Computed values

We ran PET-OMat-S (machine-learned potential) on the Cr-Co compound CrCo2 (I4/mmm) and found that its cell volume per atom is 10.7 Å³ per atom.
When a Bi dopant on a S site (site 1 of 6) in WMo3S6Se2 (Pm) (8.33% Bi substitution) is calculated with PBE+D3(BJ) (remark: doubtful: the moment doesn't fit the electron count, so bands are partly filled on this k-mesh), the cell spin magnetic moment is 0.755 μ_B and the largest local magnetic moment (spin contribution) is 0.109 μ_B.
We ran DFT-PBEsol on the tin silicide SnSi2 (Cm) and found that its cell volume per atom is 24.4 Å³ per atom.
When the (100) surface of LiMnAs (P4/nmm) (5.7 Å film) is calculated with DFT-PBE (remark: not the ground state), the magnetic moment is 0.87 μB/atom.
When the (0001) surface plane of ilmenite-type ZnSnO3 (R-3) (thickness t = 14.3 Å) is calculated with DFT (LDA), the EA is 5.64 eV.
When Sb substituting for Si in SiO2 (P6322) (25% Sb) is calculated with rSCAN, the theoretical largest energy gap near the Fermi level is 2.691 eV and the theoretical energy gap between occupied and unoccupied states is 0.508 eV. Experiment gives SiO2 (P3221) an optical gap of 8.5 eV (the onset of absorption, not the exciton's peak, at 80 K, by optical absorption, on a single crystal).
We ran DFT-PBEsol on the (111) surface plane of beta-W (thickness t = 8.4 Å) and found that its work function Φ is 4.50 eV. Measurements on W (Im-3m) find a work function of 4.35 eV (single crystal, (111) face).
We ran DFT-PBE on the (010) surface plane of lithium gallium aluminum oxide Li2GaAlO4 (C2/m) (thickness t = 4.3 Å) and found that its E_vac − E_VBM is 5.32 eV.